First-principles data

DFT (r2SCAN) run on PIO₄ (C2/c) finished: mean atomic volume = 15 Å³ per atom
r²SCAN+rVV10 run on ZrI₂Cl (Amm2) finished: mean atomic volume = 36 Å³ per atom
DFT (r2SCAN) run on TaNiCu (P-6m2) finished: mean atomic volume = 13 Å³ per atom
DFT (r2SCAN) run on Na4Ag2BiAs (Amm2) finished: mean atomic volume = 25 Å³ per atom
r²SCAN+rVV10 run on C₄H₈AgNO₄S₂ (P2₁/c) finished: mean atomic volume = 10 Å³ per atom [observed: volume 10.65 Å³/atom (296 K, diffraction)]
r²SCAN+rVV10 run on Tl₅Br₄F (I4/mmm) finished: mean atomic volume = 32 Å³ per atom
DFT (r2SCAN) run on Pb₂PtO₆ (Pnnm) finished: mean atomic volume = 14 Å³ per atom
r²SCAN+rVV10 run on C18H15AlCl3P (P-1) finished: mean atomic volume = 12 Å³ per atom
r²SCAN+U run on Y₂MnPdO₆ (P2₁/c) finished: mean atomic volume = 12 Å³ per atom
DFT (r2SCAN) run on Ti₅NiZn₄ (P4/mmm) finished: mean atomic volume = 15 Å³ per atom
DFT (r2SCAN) run on ScMg5Pd6 (P2/m) finished: mean atomic volume = 16 Å³ per atom
DFT (r2SCAN) run on lambda-neodymium orthoborate finished: mean atomic volume = 12 Å³ per atom [observed: volume 11.73 Å³/atom (diffraction)]
DFT (r2SCAN) run on SrCaCu₂Ga₂ (P3̄m1) finished: mean atomic volume = 22 Å³ per atom
DFT (r2SCAN) run on In₄AsS₃ (I4/mmm) finished: mean atomic volume = 22 Å³ per atom
DFT (r2SCAN) run on YZrIr₂Ga₄ (Amm2) finished: mean atomic volume = 17 Å³ per atom
r²SCAN+rVV10 run on InSnSb (P3m1) finished: mean atomic volume = 29 Å³ per atom
DFT (r2SCAN) run on Sr3TeO6 (P21/c) finished: mean atomic volume = 15 Å³ per atom [observed: Sr3TeO6 (P-1): volume 14.36 Å³/atom (296 K, diffraction)]
DFT (r2SCAN) run on NaAg₂EuF₈ (I422) finished: mean atomic volume = 14 Å³ per atom
DFT (r2SCAN) run on Cu₂FeAl (P4/mmm) finished: mean atomic volume = 12 Å³ per atom
DFT (r2SCAN) run on BaCaAg₂In₂ (P3̄m1) finished: mean atomic volume = 29 Å³ per atom
r²SCAN+rVV10 run on Rb₂CePmS₄ (P2/m) finished: mean atomic volume = 29 Å³ per atom
r²SCAN+rVV10 run on Rb₂ZrTe₃ (P2₁/c) finished: mean atomic volume = 38 Å³ per atom
DFT (r2SCAN) run on Bi₂CuO₃(SO₄) (C2/c) finished: mean atomic volume = 14 Å³ per atom
DFT (r2SCAN) run on Th₂PaS₃ (P3̄m1) finished: mean atomic volume = 23 Å³ per atom
DFT (r2SCAN) run on Ba₂UO₃N (Immm) finished: mean atomic volume = 19 Å³ per atom
r²SCAN+rVV10 run on TlPdInCl6 (P312) finished: mean atomic volume = 28 Å³ per atom
r²SCAN+U run on Ba₄Sr₄Cu₅Co₃O₂₄ (P1) finished: mean atomic volume = 12 Å³ per atom
r²SCAN+rVV10 run on BaIrSb (P213) finished: mean atomic volume = 29 Å³ per atom
r²SCAN+rVV10 run on Ga2TeSe2 (Cc) finished: mean atomic volume = 27 Å³ per atom [observed: Ga2TeSe2 (I41md): volume 28.26 Å³/atom (diffraction)]
r²SCAN+rVV10 run on Ca₃HgBr₈ (R3̄m) finished: mean atomic volume = 32 Å³ per atom
DFT (r2SCAN) run on La2RuAgC (P4/mmm) finished: mean atomic volume = 22 Å³ per atom
DFT (r2SCAN) run on Li2PbPuSe4 (P2/m) finished: mean atomic volume = 25 Å³ per atom